DFT results

Q: What does GGA-PBEsol give for Hg₂Cd₃S₅ [Imm2] (+1.5% biaxial strain parallel to (001))?
A: The computed energy band gap is 0.25 eV.

Task: estimate the r2SCAN+SOC result for IrMoTaSc [F-43m].
Answer: computed energy band gap 0.00 eV

Q: What does r²SCAN give for ZnSn₂CdO₄ [Imm2]?
A: The computed energy band gap is 0.97 eV.

Q: What does GGA-PBEsol give for Al₃GaMn₄ [Pmmm] (spin-restricted)?
A: The computed energy band gap is 0.00 eV.

Task: estimate the HSE result for Pb₅Sn₂Si [Pmm2].
Answer: computed energy band gap 0.00 eV

Q: What does rSCAN give for HfGeSi2O8 [P3]?
A: The computed energy band gap is 5.20 eV.

Q: What does HSE give for Cd₄KRbCs₂P₄ [C2/m]?
A: The computed energy band gap is 1.01 eV.

Q: What does HSE give for Cu₃I₂ClBr₆ [C2/m] (lattice fixed to that of Ag₃I₂ClBr₆)?
A: The computed energy band gap is 0.64 eV.

Task: estimate the HSE result for monoclinic HfO2 [P21/c] (+4.5% shear strain between [010] and [001]).
Answer: computed energy band gap 5.73 eV
Measurements on unstrained HfO2 (P21/c) find a band gap of 5.9 eV.

Q: What does r2SCAN0 give for Ga₄InPSb₄ [I-4]?
A: The computed energy band gap is 1.63 eV.

Q: What does HSE give for SbAl₄PAs₄ [Imm2] (at p = 4 GPa)?
A: The computed energy band gap is 0.00 eV.

Q: What does HSEsol give for VSn2PtSe8 [P3m1] (+1.6% uniaxial strain along [0001])?
A: The computed energy band gap is 0.00 eV.